Within HSE06+D3, trigonal Hf2Sn3S2Se8 (P3m1) (+1.5% biaxial strain parallel to (0001)) is found to have a volume per atom of 26 Å³/atom.
Within DFT-r2SCAN, monoclinic Fe2Co5Ni5 (C2/m) (+1% biaxial strain in (010), no Poisson relaxation) is found to have a calculated band-gap energy of 0.0 eV.
Within DFT-r2SCAN, β-aluminum titanate (+1.2% biaxial strain parallel to (001)) is found to have a length of lattice vector a of 3.639 Å, a unit-cell edge length b of 9.461 Å, a unit-cell parameter c of 9.576 Å, a density ρ of 3.664 g/cm³, a nearest-neighbor distance averaged over all atoms of 1.867 Å and a shortest O–neighbor distance in the first coordination shell of 1.843 Å. As measured, Al2TiO5 (orthorhombic pseudobrookite type, Cmcm) has a = 3.593, b = 9.431, c = 9.637 Å (powder, 300 K, Cmcm setting, time-of-flight neutron diffraction, on the paper's own axes). As measured, unstrained Al2TiO5 (Cmcm) has a density of 3.7 g/cm³.
Within OFR2, monoclinic Ge2TeSe6 (C2/m) (-0.8% biaxial strain parallel to (010)) is found to have an electronic DOS in a window of about ±0.2 eV centered on the Fermi energy of 0.158 states/eV per atom.